Within BEEF-vdW, Zr2Ta2Pt4SiGe3 [P1] (2 + 2 superlattice) (remark: doubtful: it includes the strain energy of another functional's geometry) is found to have a formation energy of -0.70 eV/atom. orthorhombic MoRuSi (molybdenum ruthenium silicide) [Pnma] was studied in PET-MAD-S 1.6 (machine-learned potential), where its formation energy equals -0.37 eV/atom. RuN2 [Pnnm] was studied in PBEsol+SOC (remark: doubtful: it includes the strain energy of another functional's geometry), where its formation energy equals 0.14 eV/atom. orthorhombic iron dinitride [Pnnm] was studied in DFT (LDA), where its formation energy equals -0.32 eV/atom. Y3ZnN [P4/mmm] was studied in WC (remark: doubtful: it includes the strain energy of another functional's geometry), where its formation energy equals -0.90 eV/atom. Within DFT (LDA), monoclinic KInSb (potassium indium antimonide) [C2/m] (remark: doubtful: it includes the strain energy of another functional's geometry) is found to have a formation energy of -0.37 eV/atom. Within DFT (r2SCAN), a two-dimensional crystal of Mn2SSe2 (remark: doubtful: it includes the strain energy of another functional's geometry) is found to have a formation energy of -0.79 eV/atom. tetragonal RhAuIn4 intermetallic [P4/mmm] was studied in hybrid DFT (HSE06), where its formation energy equals -0.38 eV/atom. Within PET-OMat-S (machine-learned potential), tetragonal Sc4RuCo intermetallic [I422] is found to have a formation energy of -0.34 eV/atom. Within DFT (PBEsol), cubic BaScN3 (barium scandium nitride) [Pm-3m] is found to have a formation energy of -0.04 eV/atom. Within MACE-MPA-0 (machine-learned potential), monoclinic PtRhCo8 intermetallic [P2_1/m] (2 + 2 superlattice) is found to have a formation energy of 0.00 eV/atom. trigonal Ni2Cu intermetallic [P-3m1] was studied in SevenNet-l3i5 (machine-learned potential), where its formation energy equals 0.02 eV/atom. MgCoNiIn [F-43m] was studied in DFT (r2SCAN) (remark: doubtful), where its formation energy equals -0.07 eV/atom. Within MACE-MPA-0 (machine-learned potential), rhombohedral Er2Ir3Ga intermetallic [R-3m] is found to have a formation energy of -0.87 eV/atom. Within WC, monoclinic Mg2SiAl2 [P2/m] (remark: doubtful: it includes the strain energy of another functional's geometry) is found to have a formation energy of 0.05 eV/atom. Within WC, MnFeCo6Ga4 [Cmmm] (1 + 1 superlattice) (remark: doubtful: it includes the strain energy of another functional's geometry) is found to have a formation energy of -0.21 eV/atom. monoclinic Ti2CoSb (titanium cobalt antimonide) [P2_1/m] was studied in DFT (r2SCAN), where its formation energy equals -0.39 eV/atom. Within vdW-DF-cx, L12 Cu3Pt (remark: doubtful: it includes the strain energy of another functional's geometry) is found to have a formation energy of -0.11 eV/atom. Experiment gives it a formation enthalpy of -43.19 kJ/mol (powder, direct synthesis calorimetry). Within DFT (PBEsol), orthorhombic Sn3Ge3S2Se2Te2 [Pmn2_1] (2 + 2 superlattice) is found to have a formation energy of -0.27 eV/atom. orthorhombic ZrCrV4C2 (zirconium chromium vanadium carbide) [Amm2] (1 + 1 superlattice) was studied in AM05 (remark: doubtful: it includes the strain energy of another functional's geometry), where its formation energy equals -0.27 eV/atom. AgHfZrPd [P4mm] was studied in RPA@r2SCAN, where its formation energy equals -0.41 eV/atom. orthorhombic WTiSi2O8 [Imm2] (1 + 1 superlattice) was studied in DFT (PBEsol), where its formation energy equals -2.56 eV/atom. Within SCAN, alpha-zirconium monosilicide (remark: doubtful: it includes the strain energy of another functional's geometry) is found to have a formation energy of -0.97 eV/atom. As measured, it has a formation enthalpy of -37 kcal/mol (FeB type, 298 K). Within PET-MAD-S 1.6+D3(BJ) (machine-learned potential), monoclinic BiAl2Rb2AsH2 [Pc] (2 + 2 superlattice) is found to have a formation energy of -0.46 eV/atom. orthorhombic Ag2SiSTe2 [Cmc2_1] was studied in DFT (r2SCAN), where its formation energy equals -0.18 eV/atom. ZrTiMo2Mg2C2 [P3m1] (2 + 2 superlattice) was studied in hybrid DFT (HSE06) (remark: doubtful: it includes the strain energy of another functional's geometry), where its formation energy equals -0.28 eV/atom. monoclinic Ir4In3Pb3 intermetallic [P2/m] (1 + 1 superlattice) was studied in DFT (PBEsol), where its formation energy equals 0.12 eV/atom. tetragonal ScHfN2 (scandium hafnium nitride) [P4/mmm] was studied in DFT (PBEsol), where its formation energy equals -2.12 eV/atom. orthorhombic CoVSiGe [Pmm2] (1 + 1 superlattice) was studied in PET-OMat-S (machine-learned potential), where its formation energy equals -0.29 eV/atom. CsAg2BrCl2 [Cmcm] was studied in DFT (PBEsol), where its formation energy equals -0.96 eV/atom. Within DFT (PBEsol), monoclinic HfTiCu3 intermetallic [P2_1/m] (2 + 2 superlattice) is found to have a formation energy of -0.13 eV/atom. Within r2SCAN+SOC, tetragonal vanadium digermanide [I4/mmm] is found to have a formation energy of -0.08 eV/atom.